1. NaMn3O6 [C2/m]: hybrid DFT (HSE06) (remark: doubtful: the result may have an error that comes from the set-up or the analysis) calculated widest band gap in the vicinity of the Fermi level 1.318 eV
2. CoC4N2H4Cl2, 2D sheet: DFT-PBEsol (remark: doubtful) conduction band minimum below the vacuum level 4.05 eV
3. Ca2IrNi4Sb3 [C222], Ag substitutional on Ni (Ag_Ni) (site 3 of 3), 1 in 12: DFT (r2SCAN) unit cell dimension a 5.949 angstrom, cell length b 5.895 angstrom, c-axis lattice parameter 10.68 angstrom, average distance from the dopant site to its 5 nearest neighbors 2.739 angstrom, relative change in volume per atom 1.687 %
4. Y8PSe4S3 [R-3m]: hybrid DFT (HSE06) N(E) within ~0.4 eV of EF 0.323 states/eV per atom
5. (1 0 0) PrRu2P2 surface [I4/mmm], 8.1 Å film: DFT-PBEsol calculated E_gap 0.00 eV
6. Cu2Sb-type MnAlGe [P4/nmm], Co substituting for Al, 12.5% Co: DFT (r2SCAN) N(E) within ~0.4 eV of EF 0.367 states/eV per atom, spin polarization near the Fermi level 14.64 %, total magnetization of the cell 20.11 Bohr magnetons, largest atomic spin magnetic moment 2.623 Bohr magnetons
7. Sr2TiTaO6 [Fm-3m], neutral N interstitial, 30-atom cell: DFT-PBEsol N(E) within ~0.4 eV of EF 0.300 states/eV per atom
8. LiH2SeI [Pmma], neutral interstitial H (H_i), 40-atom cell: PBEsol+D3(BJ) total magnetization of the cell 1 Bohr magnetons, largest atomic spin magnetic moment 0.275 Bohr magnetons
9. Ba2PtAl [R3m]: DFT-PBEsol lowest zone-center optical phonon frequency (negative if imaginary) 49.43 1/cm
10. stishovite (SiO2), Se substitutional on Si (Se_Si), 6.25% Se: HISS calculated widest band gap in the vicinity of the Fermi level 5.663 eV, calculated energy gap between occupied and unoccupied states 5.663 eV; vs expt.: undoped SiO2 (P42/mnm): optical gap 8.75 eV (single crystal, 290 K, optical absorption threshold)
11. SrVZnF6 [P312], neutral F vacancy (Vac_F), 27-atom cell, from the pure elements: SOGGA (remark: doubtful: it includes the strain energy of another functional's geometry) energy of formation 4.46 eV
12. (0 0 1) ScRhAs surface [Pnma], 7.5 Å film: SG4 work function Φ 3.32 eV